First-principles data

| formula | symmetry | system | method | remark | result | measured |
|---|---|---|---|---|---|---|
| In2CoNiSb2 (indium cobalt nickel antimonide) | R3m | - | r2SCAN meta-GGA | - | computed VBM–CBM gap 0.00 eV | - |
| indium disilicate | P2_1/m | - | r2SCAN+D4 | - | average electron effective mass 0.35 m_0 | - |
| IrPt2AgO6 (iridium platinum silver oxide) | R3 | - | r2SCAN meta-GGA | - | ρ_calc 11.10 g/cm^3; avg. NN distance r_NN 2.036 Å; lattice parameter a 5.369 Å; length of lattice vector c 14.14 Å; mean radius of the first coordination shell around the platinum site 2.053 Å | - |
| lithium gallium nitride | Ia-3 | -3% equibiaxial strain in (110), other strain components zero | DFT (PBEsol) | - | hole effective mass m_h* harmonically averaged over directions 0.715 m_0; strain energy E_s 14.87 meV per atom; average in-plane stress (tensile positive) -9.381 GPa | - |
| InGa4P2Bi3 | Imm2 | - | r2SCAN meta-GGA | - | volume per atom 27.7 Å^3/atom | - |
| MgLa2CoC (magnesium lanthanum cobalt carbide) | P4/mmm | - | DFT-LDA | - | computed VBM–CBM gap 0.00 eV | - |
| In5GaSe6 (indium gallium selenide) | Cm | +2% equibiaxial strain in (001), other strain components zero | r2SCAN+D3(BJ) | - | strain energy E_s 6.557 meV per atom; average in-plane stress (tensile positive) 1.805 GPa | - |
| GeFe2O4 | Fd-3m | - | PET-OMat-S (machine-learned potential) | - | volume per atom 11.1 Å^3/atom | volume 10.63 Å³/atom (diffraction) |
| CI2Sc2 | R-3m | initial structure: C2/m | DFT-LDA | doubtful: it includes the strain energy of another functional's geometry | energy per atom referenced to the P-3m1 structure 0.52 meV per atom | - |
| AlNaSiTe4 | I-4 | - | vdW-DF-C09 | - | Debye temperature Θ_D from the average sound velocity 153.9 K | - |
| Au-Cu compound Au2Cu3 | R-3m | - | SevenNet-l3i5 (machine-learned potential) | - | volume per atom 14.6 Å^3/atom | - |
| C18H12N2Se2 | P-1 | - | rVV10 | - | volume per atom 10.5 Å^3/atom | - |
| Zn2HgTe3 (zinc mercury telluride) | P1 | - | EV93 | - | computed VBM–CBM gap 0.31 eV | - |
| LaNiAs2 | P4/nmm | - | MACE-MPA-0 (machine-learned potential) | without LO-TO splitting | top zone-centre optical mode 216 cm-1 | - |
| Y4LuP5 (yttrium lutetium phosphide) | I4/m | - | OFR2 | - | volume per atom 22.0 Å^3/atom | - |
| BaLaMnRuO6 | I-4 | - | DFT (PBEsol) | doubtful: a missing or small moment may come from starting with too little spin, or none | formation energy per atom -2.29 eV/atom | - |